First-principles data

Measurements on Si (Fd-3m) find a Poisson's ratio of 0.27 (298 K), a microindentation hardness of 11.27 GPa, a longitudinal speed of sound of 9.05 km/s, a transverse speed of sound of 5.4 km/s and a Debye temperature of 645 K (single crystal, 280 K). Within SCC-DFTB (tight binding), diamond cubic Si is found to have a Poisson's ratio νH in the Hill approximation of 0.238, a Vickers hardness predicted by an empirical model of 9.356 GPa, a polycrystalline longitudinal elastic wave velocity vl of 8.870 km s⁻¹, a transverse elastic wave velocity in the polycrystal of 5.199 km s⁻¹ and a Debye temperature ΘD from the average sound velocity of 628.6 K. NaLiTaNbO6 [R3] (+1% biaxial strain in the (10-10) plane) was studied in DFT-PBE, where its c equals 14.07 Å, its mass per unit volume equals 5.601 g/cm^3, its average distance from each atom to its closest neighbor equals 1.978 Å, its shortest Ta–neighbor distance in the first coordination shell equals 1.905 Å, its maximum first-shell Ta–neighbour separation r_max equals 2.145 Å and its strain perpendicular to the (10-10) plane equals -0.570 %. CuAl3 [Pm-3m] was studied in MACE-MPA-0 (machine-learned potential), where its mean atomic volume equals 15 Å3/atom. Within DFT-PBEsol, InGaAl2Sb4 (indium gallium aluminum antimonide) [Cm] is found to have a shortest In–neighbor distance in the first coordination shell of 2.780 Å and a maximum first-shell In–neighbour separation r_max of 2.811 Å. Within r2SCAN+D3(BJ), MgZnNBr [R3m] (at 1 GPa) is found to have a mh* (harmonic average over directions) of 0.680 mₑ. Within DFT-PBEsol, MgHg4Te5 (magnesium mercury telluride) [I-4m2] (+0.75% shear strain between [110] and [001]) is found to have a computed E_gap of 0.0 eV. Within GW (G0W0 from PBE), half-Heusler ZrPdSn is found to have a computed E_gap of 0.7 eV. Within DFT-PBE, CaZn3O4 (calcium zinc oxide) [R3m] is found to have an electron effective mass m* of 0.21 mₑ. Measurements on unstrained CdIn2Se4 (pseudocubic, P-42m) find a smallest direct gap of 1.72 eV (300 K, optical). Within WC, CdIn2Se4 (cadmium indium selenide) [P-42m] (+0.5% biaxial strain in the (001) plane) is found to have a computed min. direct gap of 0.806 eV. InAl5N6 (indium aluminum nitride) [R3] was studied in DFT-PBEsol (remark: doubtful: it includes the strain energy of another functional's geometry), where its formation energy equals -1.4 eV atom⁻¹. In experiments on PbZr0.5Ti0.5O3 (tetragonal perovskite, mainly c-axis oriented, slight rhombohedral content, P4mm), the static permittivity is 250 (film, along c, 300 K, LCR meter). Within DFT-PBEsol, Pb2ZrTiO6 [P4mm] is found to have a static dielectric constant ε0 of 130. intermetallic Fe2CoPd3Ni2 [Pmmm] was studied in MACE-MPA-0 (machine-learned potential) (remark: without LO-TO splitting), where its ω_max(Γ) equals 231 cm⁻¹. LiNiO6Cl [P312] (+2% biaxial strain in the (11-20) plane) was studied in PET-MAD-S 1.6 (machine-learned potential), where its strain energy per atom equals 4.298 meV per atom and its mean in-plane stress (negative in compression) equals 3.484 GPa. Nb6C5 (niobium carbide) [C2/m] (on the lattice of Mo6C5) was studied in DFT-PBE, where its average distance from each atom to its closest neighbor equals 2.124 Å and its average distance from the Nb site to its 5 nearest neighbors equals 2.171 Å. W4Se5Te3 [P3m1] was studied in DFT (LDA), where its DOS within ~0.4 eV of EF equals 0.431 states/eV per atom. SrSn2 [P6/mmm] was studied in DFT (LDA), where its formation energy equals -0.5 eV atom⁻¹. Na3LiZn2S4 (sodium lithium zinc sulfide) [Imm2] (+2.4% uniaxial strain along [100], other dimensions held) was studied in DFT-PBE, where its electron effective mass m* equals 0.23 mₑ. MgCuO2 [Cm] was studied in MACE-MPA-0 (machine-learned potential), where its modulus of rigidity (Hill average) equals 29.00 GPa and its E_VRH equals 80.55 GPa. PdNi3Si4 (palladium nickel silicide) [Pm] (+1% biaxial strain in the (001) plane) was studied in DFT (LDA), where its DOS within ~0.2 eV of EF equals 0.268 states/eV per atom, its strain energy per atom equals 2.076 meV per atom and its mean in-plane stress (negative in compression) equals 2.748 GPa. Mg4SiGe3 [Amm2] was studied in DFT-PBEsol, where its DOS within ~0.2 eV of EF equals 0.366 states/eV per atom. Within DFT (LDA), GeO [Cmce] is found to have an electron effective mass m* of 0.34 mₑ. Measurements on AgGaO2 (β, cristobalite structure, Pna21) find a band gap of 2.18 eV. AgGaO2 (silver gallium oxide) [R3m] was studied in DFT-PBE, where its computed min. direct gap equals 0.983 eV. Within rev-vdW-DF2, SiC [P-6m2] (+1.2% biaxial strain in the (0001) plane) is found to have a strain perpendicular to the (0001) plane of -0.278 %. Within TPSS, Pt [Im-3m] is found to have a DOS within ~0.2 eV of EF of 0.950 states/eV per atom and a mean Fermi velocity ⟨vF⟩ of 6.959 10⁵ m/s.